Simulation summary

| Crystal | Space group | System | lab value | Theory | Theoretical band gap [eV] |
|---|---|---|---|---|---|
| platinum diselenide | P-3m1, #164 | at the r2SCAN geometry | PtSe2 (1T, P-3m1): band gap 0.62 eV (film, bilayer, scanning tunneling spectroscopy) | LC-ωPBE | 4.82 |
| niobium pentabromide | P-1, #2 | - | NbBr5 (phase not stated): band gap 2.0 eV | PBE0 | 3.45 |
| B2 cesium bromide | - | geometry: r2SCAN-rVV10 | band gap 7.3 eV | G0W0 from HSE06 | 7.57 |
| silicon | - | at the r2SCAN geometry | band gap 1.1 eV (diamond structure, 0 K) | QSGW | 1.45 |
| cubanite (CuFe2S3) | - | - | - | r²SCANh | 1.58 |
| rutile titanium dioxide | P42/mnm, #136 | - | band gap 3.0 eV (rutile, direct) | optB88-vdW | 1.83 |
| ZrGeTe4 | Cmc21 | on the r2SCAN+rVV10 structure | optical gap 0.5 eV (roughly, an indirect gap, at room temperature, from a Tauc plot, on bulk flakes) | CAM-B3LYP | 3.15 |
| antiferroelectric orthorhombic lead hafnate | - | - | band gap 3.4 eV (perovskite, optical measurement) | HSE06, corrected for spin-orbit coupling | 3.61 |
| Li2In2SiS6 | Cc, #9 | at the r2SCAN geometry | band gap 3.61 eV (powder) | HSE | 3.26 |
| perovskite potassium magnesium fluoride | Pm-3m, #221 | - | - | r²SCAN0 | 11.12 |
| orthorhombic antimony triselenide | Pnma, #62 | - | band gap 1.15 eV | HSE06, corrected for spin-orbit coupling | 1.41 |
| Cs2ZnGe3Se8 | P212121, #19 | geometry: r2SCAN-rVV10 | band gap 2.31 eV (orthorhombic) | r²SCANh | 2.31 |
| Li2ZnSnSe4 | Pc | - | band gap 2.0 eV (powder, diffuse reflectance) | GGA-PBE | 1.54 |
| brownmillerite dicalcium ferrite | - | - | - | r²SCAN+D3 | 1.23 |
| α-lithium metaborate | - | - | optical gap 7.56 eV (vacuum-UV transmission cutoff) | r²SCAN | 6.21 |
| Hg3AsS4Br | P63mc, #186 | at the r2SCAN geometry | band gap 2.43 eV (optical absorption) | an optimally tuned hybrid with spin-orbit coupling | 2.65 |
| beta-magnesium silicide | - | - | band gap 0.77 eV (antifluorite, 0 K, indirect) | r²SCAN0 | 1.29 |
| hexagonal sodium antimonide | P63/mmc, #194 | - | band gap 1.1 eV (hexagonal, Na3As type, n-type) | HSEsol | 1.01 |
| 1:2 ordered perovskite barium magnesium tantalate | - | - | - | r²SCAN0 | 6.06 |
| rock-salt sodium bromide | - | geometry: r2SCAN-rVV10 | band gap 7.1 eV | QSGW with the vertex | 7.40 |
| Na2Zn3(SeO3)4 | C2/c, #15 | - | - | GGA-PBEsol | 3.61 |
| B1 chromium nitride | - | - | - | PBE+D3 | 0.00 |
| zinc arsenide | P42/nmc, #137 | - | Zn3As2 (tetragonal): band gap 0.93 eV (300 K) | r²SCANh | 0.70 |
| C1b MnNiSb | - | - | band gap 0 eV (C1_b half-Heusler, metallic, no gap) | B3LYP | 0.00 |